Computed values

| compound | symmetry | case | method | volume [Å³ per atom] | expt. |
|---|---|---|---|---|---|
| L10 NiCu | P4/mmm | +4.5% biaxial strain in the (100) plane | EAM (force field) | 12.3 | - |
| InScO3 | P3m1 | +1.2% biaxial strain in the (11-20) plane | DFT-r2SCAN | 12.0 | - |
| Li2InGaO4 | C2/m | - | DFT-r2SCAN | 9.9 | - |
| SiGe9 | Imm2 | - | SevenNet-l3i5 (machine-learned potential) | 23.4 | - |
| CuBiOTe | P4/nmm | +2% biaxial strain in the (100) plane | DFT-PBEsol | 19.5 | - |
| LaPbAlSnO6 | F-43m | - | DFT (LDA) | 11.7 | - |
| CdMgTe2 | P3m1 | +1.6% biaxial strain in the (0001) plane | DFT-PBEsol | 34.4 | - |
| Li4Mg | C2/m | - | DFT-PBEsol | 20.1 | - |
| MoSiC2 | P3m1 | +3% uniaxial strain along [0001] | DFT-r2SCAN | 11.8 | - |
| Ta2NbMoCo8 | P3m1 | +2.4% biaxial strain in the (0001) plane | DFT-PBE | 12.9 | - |
| Mo2SSe2Te | P3m1 | - | DFT (LDA) | 19.6 | - |
| CuAu-I ordered InGaAs2 | P-4m2 | +0.8% biaxial strain in the (001) plane | DFT-PBEsol | 25.6 | - |
| ZrGeO4 | Pmmn | - | rigid-ion Morse (force field) | 10.9 | ZrGeO4 (I41/a): volume 10.41 Å³/atom (diffraction) |
| HfSiO4 | P-3m1 | - | DFT-PBE | 22.7 | HfSiO4 (I41/amd): volume 10.73 Å³/atom (diffraction) |
| Janus SnSSe | - | +1% biaxial strain in the (0001) plane | PBE+D3(BJ) | 24.3 | - |
| CdZn3Se3Te | Cm | -1.2% uniaxial strain along [010] | DFT-PBEsol | 25.0 | - |
| MnFeCo2Ni4 | Pmm2 | - | MEAM (force field) | 11.3 | - |
| rock-salt GeSe | - | - | DFT-r2SCAN | 22.2 | GeSe (Pnma): volume 22.91 Å³/atom (diffraction) |
| ScBN2 | P3m1 | at 4 GPa | DFT-PBEsol | 9.8 | - |
| ZrTaNb2N4 | P3m1 | - | PET-MAD-S 1.6 (machine-learned potential) | 11.0 | - |
| RbLiTaNbO6 | R3m | - | MACE-MPA-0+D3(BJ) (machine-learned potential) | 13.1 | - |
| In4Se3S | Cm | +1.5% biaxial strain in the (100) plane | PET-MAD-S 1.6+D3(BJ) (machine-learned potential) | 29.1 | - |
| rock-salt HfN | - | at 1.5 GPa | DFT (LDA) | 11.1 | HfN (Fm-3m) at ambient pressure: volume 11.53 Å³/atom (diffraction) |
| LiFe6Ge4 | R-3m | -0.75% biaxial strain in the (0001) plane | DFT-PBEsol | 12.2 | unstrained LiFe6Ge4 (R-3m): volume 13.13 Å³/atom (diffraction) |